cubic AgBaLaTeO6 in F-43m by r²SCAN → formation energy -2.01 eV/atom
MoSSe, 2D slab, +2% biaxial strain in its plane by GFN1-xTB (tight binding) → lowest optical phonon at the zone centre (negative if imaginary) 98.02 cm⁻¹
Co2Si-type Ni2Ge, +4.5% shear strain between [010] and [001] by PBE → energy relative to the unstrained cell 2.540 meV/atom, shear stress 1.585 GPa
ZrWSe4 in Pc by PW91 (remark: doubtful: it includes the strain energy of another functional's geometry) → formation energy -0.59 eV/atom
cubic CdTe, +1% uniaxial strain along [111] by PBE (remark: without LO-TO splitting) → highest zone-center phonon frequency 130 cm-1; vs measured: unstrained CdTe (F-43m): highest zone-centre phonon 141 cm⁻¹ (Raman scattering)
HfRh3 in Pm-3m, -2.4% biaxial strain in the (001) plane by r²SCAN → lowest optical phonon at the zone centre (negative if imaginary) 129.9 cm⁻¹
rhombohedral LaNdH6 in R-3m, +0.75% biaxial strain in the (0001) plane by LDA → strain normal to the (0001) plane -0.226 %
tetragonal Mg2PdZn in P4/mmm, -1% uniaxial strain along [110] by LDA → volume 15.6 Å³/atom
tetragonal NbOCl3 in P42/mnm, at 1.5 GPa by r²SCAN+D3(BJ) → volume 21.1 Å³/atom; vs measured: NbOCl3 (P42/mnm) at ambient pressure: volume 23.40 Å³/atom (diffraction)
orthorhombic Ga4P3Sb in Amm2, +1.5% uniaxial strain along [100] by PBEsol → energy relative to the unstrained cell 1.707 meV/atom, uniaxial stress, positive in tension 1.657 GPa
H2ZnO2, 2D slab, +1% biaxial strain in its plane by r²SCAN → energy relative to the unstrained cell 1.069 meV/atom, mean in-plane stress, positive in tension 0.963 N/m
monoclinic NaTlMnO2 in P21/c by r²SCAN → largest spin moment on one atom 4.360 μB
rhombohedral Ni4GeSi3 in R3, -3% biaxial strain in the (10-10) plane by PET-OMat-S (machine-learned potential) → volume 11.7 Å³/atom
cubic CoTi2 in Fm-3m by PBEsol → density of states within about 0.2 eV of the Fermi level 0.963 states/eV per atom, Drude plasma energy (mean over directions) 4.526 eV, resistivity times mean free path, ρλ (mean over directions) 8.307 10⁻¹⁶ Ω m²
HfSnSi2O8 in I-4m2, +3% shear strain between [100] and [001] by PBE → mean distance to the nearest neighbour 1.718 Å, shortest distance from Sn to its first shell of neighbours 2.115 Å, longest distance from Sn to its first shell of neighbours 2.361 Å
CdZnSeTe in R3m, +1.5% uniaxial strain along [1-100], other dimensions held by HSE06@PBE → calculated smallest direct gap 1.454 eV
trigonal Ca2Zn2S3Se in P3m1 by LDA → mean electron effective mass 0.21 m_e
monoclinic Sn6SeTe5 in P2/m by PET-OMAD-S (machine-learned potential) (remark: without LO-TO splitting) → highest zone-center phonon frequency 133 cm-1
TiIrO3 in R-3 by PET-OMat-S (machine-learned potential) → volume 11.0 Å³/atom
monoclinic ScInN2 in C2/m by r²SCANh → calculated band gap 2.55 eV
hexagonal InI3O9 in P63 by PBEsol+U → calculated band gap 2.96 eV
cubic NiCr2Se4 in Fd-3m, +0.75% uniaxial strain along [001] by MACE-MPA-0 (machine-learned potential) → volume 19.4 Å³/atom
trigonal In4Ga2AsSb5 in P3m1 by PET-OMAD-S (machine-learned potential) → lowest optical phonon at the zone centre (negative if imaginary) 23.45 cm⁻¹
monoclinic In3GaN4 in Pm, -1% biaxial strain in the (001) plane by PBEsol → energy relative to the unstrained cell 2.325 meV/atom, mean in-plane stress, positive in tension -2.476 GPa
CuF2, sheet, +1.2% biaxial strain in its plane by PBEsol → largest spin moment on one atom 0.000 μB
rhombohedral PbBi2SnO6 in R3 by LDA → elastic constant C13 62.49 GPa, elastic constant C33 61.36 GPa, elastic constant C44 29.17 GPa, Poisson's ratio (Hill average) 0.410, longitudinal speed of sound in a polycrystal 3.368 km/s, transverse speed of sound in a polycrystal 1.318 km/s
TaW3Ag in Cm, -2% uniaxial strain along [001] by r²SCAN → energy relative to the unstrained cell 7.794 meV/atom, uniaxial stress, positive in tension -7.702 GPa
hexagonal ZrNbN2 in P-6m2 by WC+SOC → density of states within about 0.2 eV of the Fermi level 0.378 states/eV per atom, mean Fermi velocity 4.288 10⁵ m/s
SnWO5 in Amm2, -1% biaxial strain in the (010) plane by HSE03 → calculated band gap 1.02 eV
tetragonal Bi2O2Se in I4/mmm by PW91 (remark: doubtful: it includes the strain energy of another functional's geometry) → formation energy -0.97 eV/atom; vs measured: formation enthalpy -437.7 kJ/mol (298 K, temperature dependence of measured decomposition pressure)
orthorhombic NaBF4, +1.2% shear strain between [010] and [001] by LDA (remark: doubtful) → hole mass (harmonic mean over directions) 4.591 m_e
1T-SnS2, -1.6% biaxial strain in the (0001) plane by PBE+D3 → energy relative to the unstrained cell 5.972 meV/atom, mean in-plane stress, positive in tension -2.483 GPa